Experiment gives CaMnO3 (Pnma) a formation enthalpy of -1238 kJ/mol, or -2.566 eV/atom (powder). r2SCAN+U gives CaMnO<sub>3</sub> in R-3, rhombohedral an E<sub>form</sub> of -2.5 eV/atom. r2SCAN+rVV10 predicts that C15H13ClN2O2S in P-1 has an E<sub>form</sub> of -0.1 eV/atom. r2SCAN+rVV10 gives TeSe in Fm-3m, cubic an E<sub>form</sub> of 0.1 eV/atom. r2SCAN gives PdAu<sub>6</sub>Al<sub>2</sub> in C2/m, monoclinic an E<sub>form</sub> of -0.3 eV/atom.